DFT results

We ran r2SCAN+rVV10 on rutile iron(II) fluoride (space group P42/mnm) (+2.25% [110]/[001] shear strain) and found that its theoretical smallest valence-to-conduction band gap at the same k-point is 1.260 eV.
We ran DFT (LDA) on sphalerite-type cadmium selenide and found that its theoretical smallest valence-to-conduction band gap at the same k-point is 0.363 eV. Experiment gives it a band gap of 1.7 eV (zincblende, 300 K).
We ran optB88-vdW on BaSrP4O12 (space group P2/m) (+2.25% shear strain between [100] and [010]) and found that its theoretical smallest valence-to-conduction band gap at the same k-point is 5.110 eV.
We ran WC on ordered Cd0.5Zn0.5S (space group P3m1) (+1.5% strain along the [1-100] axis, no transverse cell relaxation) and found that its theoretical smallest valence-to-conduction band gap at the same k-point is 1.098 eV.
We ran B3LYP+D3(BJ) on rock salt lithium chloride (under biaxial strain of +1.5% in the (110) plane) and found that its theoretical smallest valence-to-conduction band gap at the same k-point is 8.199 eV. As measured, unstrained LiCl (NaCl structure, Fm-3m) has a band gap of 9.3 eV.
When GeTiO4 (space group P312) (+1% biaxial strain in the (0001) plane) is calculated with DFT-r2SCAN, the theoretical smallest valence-to-conduction band gap at the same k-point is 4.577 eV.
We ran DFT-HSE06 on manganese metagermanate ilmenite and found that its theoretical smallest valence-to-conduction band gap at the same k-point is 3.644 eV and its max. atomic spin moment m_s is 4.556 Bohr magnetons. As measured, it has an ordered moment of 4.6 μB (for Mn, at 4.2 K, by neutron diffraction, on a powder).
When a freestanding sheet of ordered GaSe0.5S0.5 (+3% in-plane biaxial strain) is calculated with HSE06@PBE, the theoretical smallest valence-to-conduction band gap at the same k-point is 2.595 eV.
We ran WC on tetragonal stannous fluoride and found that its theoretical smallest valence-to-conduction band gap at the same k-point is 3.702 eV.
We ran DFT-PBEsol on B8N7P (space group Pm) (-0.8% uniaxial strain along [010]) (remark: doubtful: the gap is so narrow that the bands may be crossed or inverted) and found that its theoretical smallest valence-to-conduction band gap at the same k-point is 0.136 eV.
We ran RPBE on zinc telluride (space group P63mc) (P63mc (form 2) before relaxation) and found that its theoretical smallest valence-to-conduction band gap at the same k-point is 1.480 eV. As measured, ZnTe (F-43m) has a band gap of 2.26 eV (298 K).
When rhombohedral lanthanum aluminate (under biaxial strain of -2% in the (0001) plane) is calculated with DFT (LDA), the theoretical smallest valence-to-conduction band gap at the same k-point is 3.775 eV. When unstrained LaAlO3 (perovskite, R-3c) is measured, the band gap is 5.6 eV.